First-principles data

GGA-PBE run on GeTiO₄ [Cmmm, #65] finished: a-axis length = 6.480 Å, lattice parameter b = 6.507 Å, c-axis lattice parameter = 2.918 Å, density = 4.981 g/cm^3, average distance from each atom to its closest neighbor = 1.929 Å
GGA-PBEsol run on HfZr2TiO8 [I-4] finished: a-axis length = 5.014 Å, c-axis lattice parameter = 10.36 Å, density = 6.842 g/cm^3, average distance from each atom to its closest neighbor = 1.977 Å, distance from hafnium to the closest atom in its first coordination shell = 2.044 Å, longest Hf bond length in the first coordination shell = 2.044 Å
PBE+D3(BJ) run on WReS2Se2 [P-6m2], at 2 GPa finished: a-axis length = 3.234 Å, c-axis lattice parameter = 11.93 Å, density = 9.103 g/cm^3, average distance from each atom to its closest neighbor = 2.454 Å, distance from tungsten to the closest atom in its first coordination shell = 2.523 Å, longest W bond length in the first coordination shell = 2.523 Å
GGA-PBE run on titanium palladium silicide TiPdSi₂ [Pmn2₁, #31] finished: a-axis length = 3.916 Å, lattice parameter b = 5.865 Å, c-axis lattice parameter = 5.082 Å, density = 5.987 g/cm^3, average distance from each atom to its closest neighbor = 2.549 Å, distance from titanium to the closest atom in its first coordination shell = 2.609 Å
GGA-PBEsol run on bismuth titanium oxide BiTiO₃ [Pm-3m, #221], pressure: 4 GPa finished: a-axis length = 3.893 Å, density = 8.582 g/cm^3, average distance from each atom to its closest neighbor = 2.108 Å, distance from oxygen to the closest atom in its first coordination shell = 1.946 Å, longest O bond length in the first coordination shell = 1.946 Å, relative volume change = -1.952 %
r²SCAN run on RuCoAl₂ intermetallic [P4/mmm, #123] finished: a-axis length = 2.917 Å, c-axis lattice parameter = 5.803 Å, density = 7.197 g/cm^3, average distance from each atom to its closest neighbor = 2.509 Å, distance from cobalt to the closest atom in its first coordination shell = 2.497 Å, longest Co bond length in the first coordination shell = 2.497 Å
GGA-PBE run on barium zirconium lead oxide Ba₂ZrPbO₆ [P4/mmm, #123], -1% (110) biaxial strain finished: a-axis length = 6.022 Å, c-axis lattice parameter = 4.245 Å, density = 7.218 g/cm^3, average distance from each atom to its closest neighbor = 2.276 Å, distance from oxygen to the closest atom in its first coordination shell = 2.069 Å, longest O bond length in the first coordination shell = 2.197 Å
GGA-PBE run on fcc iridium finished: a-axis length = 3.872 Å, density = 22.00 g/cm^3, average distance from each atom to its closest neighbor = 2.738 Å [measured: a = 3.839 Å (fcc, synthetic), density = 22.4 g/cm³ (fcc, 293 K)]
r²SCAN run on ordered W₀.₇₅Mo₀.₂₅ [R-3m, #166] finished: a-axis length = 8.953 Å, c-axis lattice parameter = 2.750 Å, density = 16.90 g/cm^3, average distance from each atom to its closest neighbor = 2.742 Å, distance from molybdenum to the closest atom in its first coordination shell = 2.742 Å, longest Mo bond length in the first coordination shell = 2.750 Å
GGA-PBE run on copper indium oxide (CuInO₂) [R3m, #160], uniaxial strain ∥ [11-20]: +0.75% finished: a-axis length = 3.458 Å, c-axis lattice parameter = 16.37 Å, density = 6.131 g/cm^3, average distance from each atom to its closest neighbor = 2.063 Å, distance from indium to the closest atom in its first coordination shell = 2.119 Å, longest In bond length in the first coordination shell = 2.140 Å
GGA-PBEsol run on L10 FeNi, pressure: 10 GPa finished: a-axis length = 2.434 Å, c-axis lattice parameter = 3.483 Å, density = 9.216 g/cm^3, average distance from each atom to its closest neighbor = 2.434 Å, mean distance between the nickel site and the 12 closest atoms = 2.444 Å [measured: FeNi (tetrataenite, P4/mmm) at ambient pressure: a = 2.533, c = 3.582 Å (X-ray diffraction), density = 8.275 g/cm³ (calculated from cell)]
GGA-PBE run on gallium indium oxide GaInO₃ [R-3c, #167] finished: a-axis length = 5.381 Å, c-axis lattice parameter = 13.40 Å, density = 6.893 g/cm^3, average distance from each atom to its closest neighbor = 2.023 Å
r²SCAN run on Ga5AlSb6 [P3m1], at 3 GPa finished: a-axis length = 4.276 Å, c-axis lattice parameter = 20.89 Å, density = 5.553 g/cm^3, average distance from each atom to its closest neighbor = 2.612 Å, distance from antimony to the closest atom in its first coordination shell = 2.609 Å, longest Sb bond length in the first coordination shell = 2.632 Å
r²SCAN run on Ta2Al3C4 [P63/mmc], +1% uniaxial strain along [1-100] finished: a-axis length = 3.304 Å, c-axis lattice parameter = 21.45 Å, density = 8.091 g/cm^3, average distance from each atom to its closest neighbor = 2.054 Å, distance from tantalum to the closest atom in its first coordination shell = 2.207 Å, longest Ta bond length in the first coordination shell = 2.467 Å
PBE+U run on strontium cobalt vanadium fluoride Sr₂Co₂VF₁₂ [P-1, #2] finished: a-axis length = 5.458 Å, lattice parameter b = 7.149 Å, c-axis lattice parameter = 7.199 Å
GGA-PBEsol run on ordered Ge₀.₇₅Si₀.₂₅ [P-6m2, #187] finished: a-axis length = 3.966 Å, c-axis lattice parameter = 13.01 Å, density = 4.608 g/cm^3, average distance from each atom to its closest neighbor = 2.418 Å, distance from silicon to the closest atom in its first coordination shell = 2.372 Å, longest Si bond length in the first coordination shell = 2.422 Å
GGA-PBEsol run on B2 AuZn [Pm-3m, #221], pressure: 15 GPa finished: a-axis length = 3.043 Å, density = 15.45 g/cm^3, average distance from each atom to its closest neighbor = 2.636 Å, distance from gold to the closest atom in its first coordination shell = 2.636 Å, longest Au bond length in the first coordination shell = 2.636 Å, relative volume change = -8.025 % [measured: AuZn (B2, Pm-3m) at ambient pressure: a = 3.12 Å]
DFT-LDA run on CoNiGe2 [Pmc21], +1% uniaxial strain along [010] finished: a-axis length = 3.320 Å, lattice parameter b = 5.852 Å, c-axis lattice parameter = 5.186 Å, density = 8.664 g/cm^3, average distance from each atom to its closest neighbor = 2.292 Å, distance from cobalt to the closest atom in its first coordination shell = 2.286 Å
GGA-PBE run on Ba2YNbO6 [Fm-3m] finished: a-axis length = 8.508 Å, density = 5.959 g/cm^3, average distance from each atom to its closest neighbor = 2.232 Å, distance from niobium to the closest atom in its first coordination shell = 2.008 Å, longest Nb bond length in the first coordination shell = 2.008 Å [measured: a = 8.434 Å (295 K, powder XRD), density = 6.11 g/cm³]
r²SCAN run on Li₄Co₃OF₈ [Cm, #8], -1% (100) biaxial strain finished: a-axis length = 9.665 Å, lattice parameter b = 2.792 Å, c-axis lattice parameter = 11.18 Å, density = 4.186 g/cm^3, average distance from each atom to its closest neighbor = 1.982 Å, distance from fluorine to the closest atom in its first coordination shell = 1.924 Å
GGA-PBE run on NiAl₅ intermetallic [C2/m, #12], uniaxial strain ∥ [100]: -1.5% finished: a-axis length = 13.92 Å, lattice parameter b = 2.877 Å, c-axis lattice parameter = 4.749 Å, density = 3.584 g/cm^3, average distance from each atom to its closest neighbor = 2.651 Å, distance from aluminum to the closest atom in its first coordination shell = 2.612 Å
GGA-PBE run on Ba2HfSnTe6 [P-3m1], at 3 GPa finished: a-axis length = 7.632 Å, c-axis lattice parameter = 6.440 Å, density = 6.836 g/cm^3, average distance from each atom to its closest neighbor = 3.067 Å
r²SCAN run on sodium bismuth titanate (NaBiTi₂O₆) [R3, #146], uniaxial strain ∥ [0001]: +1.6% finished: a-axis length = 5.450 Å, c-axis lattice parameter = 13.86 Å, density = 5.919 g/cm^3, average distance from each atom to its closest neighbor = 1.961 Å, distance from sodium to the closest atom in its first coordination shell = 2.452 Å, longest Na bond length in the first coordination shell = 2.493 Å [measured: unstrained Na0.5Bi0.5TiO3 (alloy, rhombohedral perovskite, R3c): density = 6.01 g/cm³ (ceramic, X-ray density, powder XRD Rietveld)]
GGA-PBE run on CdZn₅S₄Se₂ [P3m1, #156], uniaxial strain ∥ [1-100]: +0.8% finished: a-axis length = 3.989 Å, c-axis lattice parameter = 19.53 Å, density = 4.500 g/cm^3, average distance from each atom to its closest neighbor = 2.389 Å, distance from selenium to the closest atom in its first coordination shell = 2.460 Å, longest Se bond length in the first coordination shell = 2.665 Å
PBE+U run on Ni₄TiSiO₈ [F-43m, #216] finished: a-axis length = 8.272 Å
r²SCAN run on yttrium scandium indium nitride YScIn₂N₄ [Cm, #8], -1% (100) biaxial strain finished: a-axis length = 11.05 Å, lattice parameter b = 3.294 Å, c-axis lattice parameter = 5.653 Å, density = 6.858 g/cm^3, average distance from each atom to its closest neighbor = 2.288 Å, distance from nitrogen to the closest atom in its first coordination shell = 2.231 Å
GGA-PBEsol run on SnSiO4 [P21], -0.75% uniaxial strain along [001] finished: a-axis length = 5.270 Å, lattice parameter b = 8.884 Å, c-axis lattice parameter = 5.254 Å, density = 3.243 g/cm^3, average distance from each atom to its closest neighbor = 1.677 Å, distance from oxygen to the closest atom in its first coordination shell = 1.615 Å
GGA-PBEsol run on InGaNAs [P3m1, #156] finished: a-axis length = 3.746 Å, c-axis lattice parameter = 6.187 Å, density = 6.039 g/cm^3, average distance from each atom to its closest neighbor = 2.131 Å, distance from arsenic to the closest atom in its first coordination shell = 2.383 Å, longest As bond length in the first coordination shell = 2.641 Å
GGA-PBE run on Cd₅ZnS₅Se [P3m1, #156], pressure: 1 GPa finished: a-axis length = 4.134 Å, c-axis lattice parameter = 20.40 Å, density = 4.765 g/cm^3, average distance from each atom to its closest neighbor = 2.524 Å, distance from zinc to the closest atom in its first coordination shell = 2.469 Å, longest Zn bond length in the first coordination shell = 2.470 Å
GGA-PBE run on Mg₂Cd₂Se₃Te [Cm, #8], +1.2% (001) biaxial strain finished: a-axis length = 14.77 Å, lattice parameter b = 4.461 Å, c-axis lattice parameter = 7.496 Å, density = 4.376 g/cm^3, average distance from each atom to its closest neighbor = 2.656 Å, distance from magnesium to the closest atom in its first coordination shell = 2.605 Å
GGA-PBE run on Ni₂ZnSn₆ intermetallic [P4/mbm, #127] finished: a-axis length = 6.658 Å, c-axis lattice parameter = 8.629 Å
GGA-PBEsol run on TaAl₂ intermetallic [P6₂22, #180] finished: a-axis length = 4.973 Å, c-axis lattice parameter = 6.921 Å, density = 7.893 g/cm^3, average distance from each atom to its closest neighbor = 2.705 Å, distance from tantalum to the closest atom in its first coordination shell = 2.705 Å, longest Ta bond length in the first coordination shell = 2.895 Å